Calculated properties

formula & space group & system & functional & result & experiment \\
\hline
Ag8Ni & I4/mmm & under +6.75% shear between [001] and [100] & DFT (PBEsol) & N(E) within ~0.2 eV of EF 0.340 states/eV per atom; strain-induced change in total energy 14.24 meV atom⁻¹; τ 4.083 GPa & - \\
AlFe3 & I4/mmm & treated as non-magnetic & DFT (r2SCAN) & N(E) within ~0.2 eV of EF 1.884 states/eV per atom & - \\
B20 MnGe & - & under biaxial strain of -2% in the (111) plane & DFT (r2SCAN) & N(E) within ~0.2 eV of EF 0.468 states/eV per atom; DOS spin polarization near EF -12.20 %; maximum site-projected spin moment 2.777 μ_B & unstrained MnGe (B20 cubic, P213): ordered moment = 1.83 μB (for Mn, 10 K, neutron powder diffraction) \\
SnV2BaO6 & P4/mmm & - & TASK & N(E) within ~0.2 eV of EF 0.292 states/eV per atom; DOS spin polarization near EF 100 %; maximum site-projected spin moment 1.193 μ_B & - \\
Sn2Mn & I4/mcm & under biaxial strain of +1.2% in the (110) plane & DFT (PBEsol) & N(E) within ~0.2 eV of EF 0.551 states/eV per atom; DOS spin polarization near EF -29.48 %; maximum site-projected spin moment 2.325 μ_B; strain-induced change in total energy 3.200 meV atom⁻¹; average in-plane stress (tensile positive) 2.425 GPa & unstrained Sn2Mn (I4/mcm): ordered moment = 2.33 μB (for Mn, neutron diffraction) \\
TlNiSe & C2/m & cell parameters taken from PtTlSe & DFT (PBEsol) & N(E) within ~0.2 eV of EF 0.365 states/eV per atom & - \\
Ag2NaGeSi & I4mm & - & DFT (PBEsol) & N(E) within ~0.2 eV of EF 0.415 states/eV per atom & - \\
HfTa2NiSi4 & Pmm2 & at 3 GPa & HSE12s & N(E) within ~0.2 eV of EF 0.265 states/eV per atom & - \\
Mn4TiTaB2 & Amm2 & +2.4% [100] uniaxial strain, lateral dimensions fixed & DFT (PBEsol) & N(E) within ~0.2 eV of EF 0.878 states/eV per atom; DOS spin polarization near EF -14.87 %; maximum site-projected spin moment 0.324 μ_B; strain-induced change in total energy 8.913 meV atom⁻¹; uniaxial stress (tension positive) 11.18 GPa & - \\
CuAu I & - & under biaxial strain of -4.5% in the (100) plane & r2SCAN+SOC & N(E) within ~0.2 eV of EF 0.250 states/eV per atom; mean Fermi speed 11.79 10⁵ m/s; average in-plane stress (tensile positive) -3.385 GPa & - \\
Zr4W & I4/m & on the lattice of Ta4W & WC & N(E) within ~0.2 eV of EF 1.119 states/eV per atom & - \\
Ga4Pd3Pt & R3 & - & hybrid DFT (HSE06) & N(E) within ~0.2 eV of EF 0.182 states/eV per atom & - \\